Computed values

SCAN run on GeSiO4 in P321 (remark: doubtful) finished: orientationally averaged effective hole mass (harmonic average) = 2.177 mₑ
DFT (PBEsol) run on In2GeSiO7 in Cm, +0.8% (001) biaxial strain finished: volume = 13 A^3/atom
HSE06@PBE run on CaTe in P63/mmc finished: calculated smallest direct gap = 3.143 eV
PET-MAD-S 1.6 (machine-learned potential) run on Li4ZrS3O in Cmc2_1, +0.8% strain applied along the [100] axis finished: E_strained − E_unstrained = 0.178 meV/atom, uniaxial tensile stress (negative in compression) = 0.417 GPa
RPBE run on CdGePSb in R3m finished: E_f = 0.2 eV/atom
hybrid DFT (HSE06) run on GeBi3SbSe7 in P3m1 finished: calculated band gap E_g = 0.7 eV
DFT (PBEsol) run on TiVC2 in R-3m, on the lattice of TiTaC2 finished: ⟨d_NN⟩ = 2.174 Å, mean bond length between the V site and its 6 nearest neighbours = 2.160 Å
DFT (PBE) run on wurtzite ZnSe in P6_3mc, under biaxial strain of +2% in the (0001) plane, other dimensions fixed (remark: doubtful) finished: ε(0) = 11 [experiment: unstrained ZnSe (F-43m): static permittivity 9.1 (unclamped)]
DFT (PBE) run on ordered Zr0.5Ti0.5Si2 in F222, under an applied pressure of 2.5 GPa finished: a-axis lattice constant = 4.936 Å, lattice constant b = 8.431 Å, c-axis lattice parameter = 8.768 Å, theoretical density = 4.578 g cm⁻³, ⟨d_NN⟩ = 2.595 Å, mean bond length between the Zr site and its 10 nearest neighbours = 2.753 Å
PET-OMat-S (machine-learned potential) run on CuAl3 in R-3m, under biaxial strain of +1.5% in the (11-20) plane, other dimensions fixed finished: E_strained − E_unstrained = 4.384 meV/atom, average in-plane stress (tensile positive) = 2.992 GPa
SevenNet-l3i5 (machine-learned potential) run on SnSb2O6 in R3 finished: volume = 16 A^3/atom
DFT (PBE) run on zincblende AlP in F-43m, under uniaxial strain of +3.6% in the [110] direction, other dimensions fixed (remark: doubtful: the result may have an error that comes from the set-up or the analysis) finished: average electron effective mass = 0.35 mₑ
DFT (r2SCAN) run on Ga5AlN6 in R3, +0.5% strain applied along the [0001] axis finished: a-axis lattice constant = 5.492 Å, c-axis lattice parameter = 15.56 Å, theoretical density = 5.633 g cm⁻³, ⟨d_NN⟩ = 1.924 Å, min. Ga–1NN distance = 1.942 Å, distance from gallium to the furthest atom in its first coordination sphere = 1.964 Å
rev-vdW-DF2 run on Ge2OS in P-4m2 finished: E_f = -0.4 eV/atom
GFN1-xTB (tight binding) run on Ge2Si in I-4m2, -1% (001) biaxial strain finished: E_strained − E_unstrained = 1.684 meV/atom, average in-plane stress (tensile positive) = -1.158 GPa
PET-OMat-S (machine-learned potential) run on rocksalt SiC in Fm-3m, +1% (001) biaxial strain finished: softest optical mode frequency at q = 0 (negative if unstable) = 358.4 1/cm
GFN1-xTB (tight binding) run on GeSi2 in P-3m1, +1% (0001) biaxial strain finished: volume = 23 A^3/atom
PET-OMat-S (machine-learned potential) run on NiCd4 in I4/mmm (remark: without LO-TO splitting) finished: highest phonon wavenumber at q = 0 (without LO–TO splitting) = 189 1/cm
DFT (PBE) run on Hf10CoSb5 in I422 finished: maximum local spin moment = 0.560 μ_B
GLLB-SC run on WMoS4 in Cm, -3.6% biaxial strain in the (100) plane (remark: doubtful) finished: average electron effective mass = 0.51 mₑ
HSE06@PBE run on Bi2O2Se in I4/mmm, under an applied pressure of 3 GPa finished: calculated smallest direct gap = 2.202 eV
DFT (PBE) run on MoNb in P4/mmm (remark: without LO-TO splitting) finished: highest phonon wavenumber at q = 0 (without LO–TO splitting) = 247 1/cm
PET-OMAD-S (machine-learned potential) run on Sc5InN6 in P-3m1 finished: volume = 11 A^3/atom
r²SCAN+rVV10 run on Sc6AlN7 in C2/m (remark: doubtful) finished: average electron effective mass = 0.27 mₑ
DFT (PBE) run on ordered Rb0.5K0.5Au3S2 in Cm, under uniaxial strain of -2.25% in the [001] direction, other dimensions fixed finished: average electron effective mass = 0.37 mₑ
GW (G₀W₀@PBE) run on ordered In0.5Ga0.5Se in Pmn2_1 finished: calculated band gap E_g = 1.3 eV
DFT (PBE) run on TbNi4P2 in P4_2/mnm finished: E_f = -0.8 eV/atom
DFT-LDA run on MgRuP2 in R3m finished: volume = 20 A^3/atom
MACE-MPA-0 (machine-learned potential) run on MnCoSb4 in P2/m, +2% strain applied along the [100] axis finished: E_strained − E_unstrained = 2.007 meV/atom, uniaxial tensile stress (negative in compression) = 1.579 GPa
SevenNet-0 (machine-learned potential) run on ordered Sn0.25Ge0.75O2 in C2/m, -0.5% (001) biaxial strain finished: E_strained − E_unstrained = 0.509 meV/atom, average in-plane stress (tensile positive) = -1.562 GPa
HSE06@PBE run on ordered GeS0.25Se0.75 in Pm, -3% (001) biaxial strain finished: calculated band gap E_g = 0.4 eV [experiment: GeS0.25Se0.75 (alloy, Pnma): band gap 1.27 eV (nanostructure, diffuse reflectance)]
DFT (PBEsol) run on MnZnO3 in R32, under biaxial strain of +3% in the (0001) plane, other dimensions fixed finished: total magnetic moment per atom = 0.0 μB/atom